How well do first-principles methods describe Nb2AlC MAX phase (P63/mmc)?

Lattice constant a: experiment: 3.107 Å (polycrystal, aluminium-poor samples); 3.1 Å (MAX phase); 3.103 Å; 3.106 Å (powder, X-ray diffraction) | calculated: r²SCAN 3.103 Å; r2SCAN+D3 3.089 Å; RPBE 3.133 Å; HSE06+D3 3.058 Å; AM05 3.083 Å; PBE 3.116 Å; LDA 3.077 Å; optB88-vdW 3.123 Å; vdW-DF3-opt2 3.105 Å; OFR2 3.099 Å; HSE06 3.107 Å; PBEsol 3.09 Å; HSEsol 3.091 Å; PBE0 3.113 Å
Debye temperature: experiment: 540 K (211 MAX phase, calorimetric) | calculated: SCAN 582 K; LDA 591 K; PBEsol 586 K; PBE0 608 K; B3LYP 573 K; HSE06 593 K; revPBE 568 K; r2SCAN0 564 K; r²SCAN 582 K; BLYP 541 K; revTPSS 587 K; vdW-DF3-opt2 576 K; PBE 572 K; HSE06+D3 612 K
Density: experiment: 6.5 g/cm³ | calculated: PBE 6.371 g/cm³; r2SCAN+rVV10 6.45 g/cm³; r²SCAN 6.41 g/cm³; PBEsol 6.519 g/cm³